At the r2SCAN meta-GGA level, the point defect W(Cr) in CaCrNiAs2 (space group I-4m2) (1 in 5) (remark: doubtful) shows a substitutional energy of 0.84 eV.
At the HSE06 hybrid DFT level, the point defect O(i)⁰ in WV3SeTe7 (space group Cm) (36-atom cell, from the pure elements) (remark: doubtful: it includes the strain energy of another functional's geometry) shows an E_f of -1.30 eV.
According to PBEsol+DMFT, MnFe3Co (space group I4mm) has a max. long-lived d moment (PM state) of 2.002 Bohr magnetons and a highest instantaneous on-site magnetic moment of the d electrons of 2.606 Bohr magnetons.
According to PET-MAD-S 1.6+D3(BJ) (machine-learned potential), the (100) facet of CsNa2TaS4 (space group I-42m) (10.8 Å film) has a surface energy γ of 0.36 J/m^2.
At the WC level, the (100) facet of CoIn5 (space group I4/mcm) (6.9 Å film) (remark: doubtful: it includes the strain energy of another functional's geometry) shows a surface energy γ of 0.72 J/m^2.
According to MS1, Sc3Sb2Te (space group C2/m) has a density of electronic states g(E) within roughly 0.4 eV on either side of the Fermi level of 0.383 states/eV per atom.
According to r2SCAN+SOC, the point defect Pb(In) in AuIn (space group P6_3/mmc) (1 in 16) (remark: doubtful: it includes the strain energy of another functional's geometry) has a substitutional energy of 0.46 eV.
According to GGA-PBEsol, the (110) surface of Mn8Si (space group I4/mmm) (15.6 Å film) (remark: doubtful) has a surface energy γ of 3.27 J/m^2.
At the r2SCAN+D3(BJ) level, K4InCl5 (space group I4/m) (remark: doubtful: it includes the strain energy of another functional's geometry) shows an E_form of -2.01 eV per atom.
At the r2SCAN meta-GGA level, the (101) surface of Nb5WMo4 (space group P4/mmm) (12.5 Å film) shows an electron work function of 3.61 eV.
At the r2SCAN meta-GGA level, Cu2ZnZrSe4 (space group I-42m) shows an E_onset (α = 10 μm⁻¹) of 1.959 eV, a reflectivity at 589 nm of 38.00 %, a real part of the complex refractive index at 589 nm of 4.053, an imaginary part of the refractive index at 589 nm of 0.786, a real part of the complex refractive index at 193 nm of 1.639 and an imaginary part of the refractive index at 193 nm of 1.505.
At the r2SCAN meta-GGA level, the point defect As(Mg) in wurtzite-derived magnesium germanium nitride (25% As) shows a calculated largest gap near E_F of 0.692 eV and a calculated occupied-unoccupied gap of 0.000 eV. Experimentally, MgGeN2 (Pna21) has a band gap of 4.28 eV (film, optical transmittance).
At the GGA-PBEsol level, the (100) facet of SrPt2GaGe (space group P4/nmm) (8.6 Å film) shows a surface energy γ of 0.99 J/m^2.
At the HSE06 hybrid DFT level, the point defect Sn(Si) in zinc metasilicate (ZnSiO3) (space group Ibam) (12.5% Sn) shows a calculated largest gap near E_F of 4.771 eV and a calculated occupied-unoccupied gap of 4.771 eV.
At the PET-OMAD-S (machine-learned potential) level, Pd8In (space group I4/mmm) (remark: without LO-TO splitting) shows an ω_max(Γ) of 197 1/cm.
According to r2SCAN+rVV10, the point defect S(O) (next to 2 Ni) in Y2Ni2O7 (space group Fd-3m) (1 in 28) has a substitutional energy of 3.47 eV.
At the PBEsol+DMFT level, Ti3VC2N2 (space group C2/m) shows a calculated energy gap of 0.00 eV.
According to r2SCAN+rVV10, a neutral Cu interstitial in BaAlGeF (space group P4/nmm) (32-atom cell, from the pure elements) has an E_f of 1.82 eV.
According to r2SCAN+D3(BJ)-ATM, an isolated sheet of GeRhTe3 has an electron affinity χ of 4.31 eV.
According to r2SCAN+rVV10, Ti3GaC (space group C2/m) has a density of electronic states g(E) within roughly 0.4 eV on either side of the Fermi level of 0.688 states/eV per atom.
At the r2SCAN meta-GGA level, the point defect Ca(Ag) in chalcopyrite AISe (space group I-42d) (1 in 8) shows a calculated largest gap near E_F of 0.446 eV and a calculated occupied-unoccupied gap of 0.000 eV. Experimentally, undoped AgInSe2 (I-42d) has a band gap of 1.2 eV.
According to GGA-PBEsol, the (10-10) surface of HfNiAuAl (space group P-3m1) (11.0 Å film) has a surface energy γ of 2.34 J/m^2.
At the GGA-PBEsol level, the (11-20) facet of SrBi2O6 (space group P-31m) (11.2 Å film) shows an ionisation energy of 6.97 eV.
According to r2SCAN meta-GGA, half-Heusler TiNiGe has an E_form of -0.75 eV per atom.
At the PET-OMat-S (machine-learned potential) level, the point defect Cd(Na) in Na2RuF6 (space group P-31m) (1 in 6) shows a substitutional energy of 2.04 eV.
According to DFT-LDA, BaMgS2O8 (space group R-3) has a calculated largest gap near E_F of 6.058 eV and a calculated occupied-unoccupied gap of 6.058 eV.
At the r2SCAN+rVV10 level, W3SiO8 (space group Immm) shows a calculated energy gap of 0.00 eV.
According to r2SCAN meta-GGA, the (100) facet of IrAlO4 (space group Cmmm) (12.4 Å film) has a density of electronic states g(E) within roughly 0.2 eV on either side of the Fermi level of 0.452 states/eV per atom.
At the HSE06 hybrid DFT level, the point defect Ge(Si) in Ba3Ga2Si2 (space group C2/m) (1 in 10) (remark: doubtful: it includes the strain energy of another functional's geometry) shows a substitutional energy of -0.42 eV.
At the PET-OMat-S (machine-learned potential) level, the point defect v(Mg)⁰ (8-fold site) in Mg3La4Zn (space group P4/mmm) (32-atom cell, from the pure elements) shows an E_f of 1.22 eV.
At the r2SCAN meta-GGA level, the (11-20) facet of dilithium sulfide (Li2S) (space group P6_3/mmc) (5.8 Å film) shows a surface energy γ of 0.54 J/m^2.
At the GGA-PBEsol level, the (100) facet of Ba8La (space group I4/mmm) (19.0 Å film) shows a density of electronic states g(E) within roughly 0.2 eV on either side of the Fermi level of 1.919 states/eV per atom.